Computed values

We ran DFT-r2SCAN on Cu3In3Ni2Pd4 [P3m1] (6 GPa) and found that its change in volume is -3.553 %.
We ran DFT-r2SCAN on BaSrCo4P8 [P4/mmm] and found that its lattice constant a is 6.578 Å, its lattice constant c is 5.423 Å, its density is 5.013 g/cm³, its mean distance to the nearest neighbour is 2.303 Å, its shortest distance from Co to its first shell of neighbours is 2.159 Å and its longest distance from Co to its first shell of neighbours is 2.168 Å.
When AuBiCs2 [Cmcm] (biaxial ε_∥ = +1.5%, (100) plane) is calculated with DFT-PBEsol, the hole mass (harmonic mean over directions) is 1.089 m_e, the energy relative to the unstrained cell is 1.674 meV/atom and the mean in-plane stress, positive in tension is 0.435 GPa.
When Co3Cu2Ni [P4mm] is calculated with EAM (force field), the volume is 11.3 Å³ per atom.
Experiment gives unstrained WO3 (P4/ncc) a volume of 13.74 Å³/atom (diffraction). We ran SevenNet-l3i5 (machine-learned potential) on tetragonal WO3 [P4/ncc] (+3.6% uniaxial strain along [100]) and found that its volume is 14.6 Å³ per atom.
When Ba2Cu6In [P-3m1] is calculated with TM, the reflectance at 589 nm is 62.34 %, the refractive index at 589 nm is 2.121, the extinction coefficient at 589 nm is 3.576, the refractive index at 193 nm is 1.024 and the extinction coefficient at 193 nm is 1.518.
We ran DFT-r2SCAN on C6Si2Ta3Zr [P3m1] and found that its density of states within about 0.4 eV of the Fermi level is 0.242 states/eV per atom.
When Ga2Al4N3As3 [Cm] (-1% uniaxial strain along [010]) is calculated with PET-OMat-S (machine-learned potential), the volume is 16.3 Å³ per atom.
We ran DFT (LDA) on NbIrSi [F-43m] (on the lattice of NbIrGe) and found that its Poisson's ratio (Hill average) is 0.309, its longitudinal speed of sound in a polycrystal is 5.577 km/s, its transverse speed of sound in a polycrystal is 2.931 km/s and its elastic Debye temperature is 377.9 K.
When PdFe5B2 [Immm] is calculated with HISS (remark: doubtful: it relaxed to a cell whose proportions differ from the given one's by over 8%), the magnetic moment is 1.83 μB per atom.
We ran DFT-r2SCAN on InNSc2 [R-3m] (under uniaxial strain of +2% in the [0001] direction) and found that its mean transverse strain is -0.321 %.
When a two-dimensional crystal of NpO5Se is calculated with MACE-MPA-0+D3(BJ) (machine-learned potential), the formation energy is -1.93 eV per atom.